DFT results

| crystal | symmetry | case | method | remark | result | observed |
|---|---|---|---|---|---|---|
| C10H8N2 | P21/c, monoclinic | +1% axial strain in the [001] direction | HSE06+D3 | - | unit-cell parameter a 3.952 Å; unit-cell parameter b 9.186 Å; unit-cell parameter c 11.62 Å; density 1.230 g/cm^3; mean nearest-neighbour distance 1.163 Å; shortest center-to-vertex distance in the N coordination polyhedron 1.169 Å | C10H8N2 (P21/c): a = 3.975, b = 9.263, c = 11.591 Å (100 K, diffraction, on the paper's own axes) |
| In4Al2NAs5 | P3m1, trigonal | biaxial ε∥ = -2%, (0001) plane | r2SCAN meta-GGA | - | volume per atom 23.5 Å^3/atom | - |
| strontium titanium oxide Sr4Ti4O11 | Amm2, orthorhombic | - | MACE-MPA-0 (machine-learned potential) | - | B0 139 GPa | - |
| intermetallic VFe2Al | Fm-3m, cubic | - | DFT-LDA | - | volume per atom 10.9 Å^3/atom | - |
| Cs2SnClBr5 | I4mm | - | r2SCAN meta-GGA | - | CBM effective mass 0.44 m_0 | - |
| lanthanum palladium zinc silicide LaPdZn2Si | Imm2, orthorhombic | - | PET-OMAD-S (machine-learned potential) | doubtful: it relaxed to a cell whose proportions differ from the given one's by over 8% | softest optical mode frequency at q = 0 (negative if unstable) 78.28 cm^-1 | - |
| Pt3IrGe4 | C2/m | - | DFT (PBEsol) | without LO-TO splitting | highest-frequency Γ mode without LO–TO splitting 259 cm^-1 | - |
| intermetallic Co2Mg3 | P-3m1, trigonal | - | r2SCAN meta-GGA | - | electronic density of states near the Fermi level (within about 0.2 eV) 0.619 states/eV per atom; electron spin polarization in an energy window around EF -35.43 %; maximum local spin moment 1.694 Bohr magnetons | - |
| C2N2S3 | Pnma | at 8 GPa | rev-vdW-DF2 | - | CBM effective mass 0.65 m_0 | - |
| intermetallic HgFeRh4Al2 | P4/mmm, tetragonal | - | MACE-MPA-0 (machine-learned potential) | - | c44 91.28 GPa; Voigt-Reuss-Hill Poisson ratio ν_VRH 0.347; isotropic aggregate VP 5.176 km s⁻¹; isotropic aggregate VS 2.504 km s⁻¹; Debye temperature from elastic constants 342.1 K | - |
| strontium ruthenium iridium oxide Sr8RuIrO12 | R-3, rhombohedral | - | MACE-MPA-0 (machine-learned potential) | - | enthalpy of formation -2.44 eV/atom | - |
| Sb2InSn | P4/mmm, tetragonal | biaxial ε∥ = -2%, (001) plane | r2SCAN meta-GGA | doubtful | E_strain 11.32 meV atom⁻¹ | - |